* MnMg3O4 (Cmmm): PBEsol+SOC theoretical widest gap near the Fermi level 1.445 eV, theoretical gap between filled and empty levels 1.445 eV
* Pb2UTeO8 (P21/c), neutral V_{O} (site 1 of 4), supercell of 24 atoms: DFT (PBEsol) theoretical widest gap near the Fermi level 1.161 eV, theoretical gap between filled and empty levels 1.161 eV
* ramsdellite TiO2, Na_{Ti}, 1-in-8 replacement: PBE0 theoretical widest gap near the Fermi level 2.726 eV, theoretical gap between filled and empty levels 2.726 eV, net spin moment of the cell 3 μB, largest spin moment on one atom 1.018 μB; vs experiment: undoped TiO2 (anatase, I41/amd): band gap = 3.2 eV (bulk)
* WZn2MgN4 (I-42m), Sb_{Mg}, 1-in-5 replacement: DD-RSH-CAM (remark: doubtful) theoretical widest gap near the Fermi level 1.359 eV
* akimotoite (MgSiO3) (R-3): HSE12s theoretical widest gap near the Fermi level 8.886 eV, theoretical gap between filled and empty levels 8.886 eV; vs experiment: MgSiO3 (enstatite, Pbca): band gap = 8.8 eV (300 K, normal-incidence specular reflectance)
* Zn5Mg3Se4Te4 (Pm), neutral V_{Te} (site 2 of 4), supercell of 32 atoms: DD-RSH-CAM theoretical widest gap near the Fermi level 2.321 eV, theoretical gap between filled and empty levels 2.321 eV
* AgLiCl2 (P-4m2), neutral Ar_{i}, supercell of 32 atoms: HSE06 hybrid DFT theoretical widest gap near the Fermi level 3.933 eV, theoretical gap between filled and empty levels 3.933 eV
* Zn4Cd3SSe6 (Cm), Ga_{Zn} (site 3 of 4), 1-in-12 replacement: HSE06 hybrid DFT theoretical widest gap near the Fermi level 1.613 eV, theoretical gap between filled and empty levels 0.000 eV
* CuYSe2 (P3m1), neutral V_{Se} (4-fold site), supercell of 36 atoms: HSE06 hybrid DFT theoretical widest gap near the Fermi level 2.179 eV
* PtSSe, P_{Se} (site 3 of 4) in a sheet, 1-in-12 replacement: HSE06 hybrid DFT theoretical widest gap near the Fermi level 1.448 eV, theoretical gap between filled and empty levels 0.000 eV
* Ag3SbF12 (P-1), O_{F} (site 2 of 6), 1-in-24 replacement: HSE06 hybrid DFT theoretical widest gap near the Fermi level 1.635 eV, theoretical gap between filled and empty levels 1.635 eV, net spin moment of the cell 1 μB, largest spin moment on one atom 1.032 μB
* Sn2As2Se5 (P-3m1): HSE06 hybrid DFT theoretical widest gap near the Fermi level 0.321 eV, theoretical gap between filled and empty levels 0.321 eV
* MgZn3Se3Te (Amm2): BEEF-vdW theoretical widest gap near the Fermi level 1.269 eV, theoretical gap between filled and empty levels 1.269 eV
* SnIn2MgO6 (R3): evGW0@r²SCAN theoretical widest gap near the Fermi level 3.433 eV, theoretical gap between filled and empty levels 3.433 eV
* MnGeN2 (Pna21): r²SCAN+rVV10 theoretical widest gap near the Fermi level 1.607 eV, theoretical gap between filled and empty levels 1.607 eV; vs experiment: band gap = 2.5 eV (powder, diffuse reflectance)
* macedonite (TiPbO3): DFT (PBEsol) theoretical widest gap near the Fermi level 1.648 eV, theoretical gap between filled and empty levels 1.648 eV
* TlZnCl3 (C2/m): AK13 theoretical widest gap near the Fermi level 5.884 eV, theoretical gap between filled and empty levels 5.884 eV
* AlGaScN3 (P63mc), neutral Sc_{Ga}, supercell of 36 atoms: DSH theoretical widest gap near the Fermi level 4.778 eV, theoretical gap between filled and empty levels 4.778 eV
* Mo2SSe2Te, sheet: TASK theoretical widest gap near the Fermi level 1.597 eV, theoretical gap between filled and empty levels 1.597 eV
* ZrBaO3 (I4/mcm), Bi_{Zr}, 1-in-8 replacement: HSE06 hybrid DFT (remark: doubtful) theoretical widest gap near the Fermi level 1.605 eV, net spin moment of the cell 0.500 μB, largest spin moment on one atom 0.093 μB; vs experiment: undoped ZrBaO3 (cubic perovskite, Pm-3m): band gap = 5.3 eV
* AlRuSrO6 (P312): HSE06 hybrid DFT theoretical widest gap near the Fermi level 1.124 eV, theoretical gap between filled and empty levels 1.124 eV, largest spin moment on one atom 0.599 μB
* CsRb2IrO4 (I-4m2): evGW0@r²SCAN (remark: doubtful) theoretical widest gap near the Fermi level 2.500 eV
* RbTaP2O8 (C2/m), F substituting for O (site 2 of 3), 1 in 24: DFT (PBEsol) theoretical widest gap near the Fermi level 3.472 eV, theoretical gap between filled and empty levels 0.000 eV
* Ag3AsS4 (I-42m), Bi_{S}, 1-in-32 replacement: HSE06 hybrid DFT theoretical widest gap near the Fermi level 0.879 eV, theoretical gap between filled and empty levels 0.879 eV, net spin moment of the cell 1 μB, largest spin moment on one atom 0.286 μB
* Al5N3O3 (Pmm2), S_{O} (2-fold site), 1-in-12 replacement: DD-r²SCANH theoretical widest gap near the Fermi level 5.284 eV, theoretical gap between filled and empty levels 5.284 eV
* TaGdO4 (P2/c), La_{Ta}, 1-in-4 replacement: HSE06 hybrid DFT theoretical widest gap near the Fermi level 4.399 eV, theoretical gap between filled and empty levels 0.000 eV, net spin moment of the cell 26 μB, largest spin moment on one atom 6.845 μB
* InLiSi2O6 (C2/c), Al_{Si}, 1-in-8 replacement: HSE06 hybrid DFT theoretical widest gap near the Fermi level 4.457 eV, theoretical gap between filled and empty levels 0.858 eV, net spin moment of the cell 1 μB, largest spin moment on one atom 0.642 μB
* 2H-WTe2: LC-ωPBE theoretical widest gap near the Fermi level 4.979 eV, theoretical gap between filled and empty levels 4.979 eV; vs experiment: WTe2 (1T'): band gap = 0.06 eV (monolayer, film, epitaxial, approximate, spin-orbit gap, STS and ARPES)
* In3P2O8 (I-43d), S_{P}, 1-in-8 replacement: HSE06 hybrid DFT theoretical widest gap near the Fermi level 4.143 eV, theoretical gap between filled and empty levels 0.000 eV
* NiRhF6 (P312), neutral F vacancy, 24-atom cell: r2SCAN meta-GGA theoretical widest gap near the Fermi level 0.858 eV, theoretical gap between filled and empty levels 0.000 eV
* scheelite-type ScVO4 (I41/a): DD-r²SCANH theoretical widest gap near the Fermi level 4.383 eV, theoretical gap between filled and empty levels 4.383 eV; vs experiment: ScVO4 (I41/amd): optical gap = 3.49 eV (77 K, lowest band of the luminescence excitation spectrum)
* KFeMo2O8 (P-3), neutral Fe-on-Mo antisite, 36-atom cell: DD-RSH-CAM theoretical widest gap near the Fermi level 4.220 eV, theoretical gap between filled and empty levels 4.220 eV, net spin moment of the cell 17 μB, largest spin moment on one atom 4.427 μB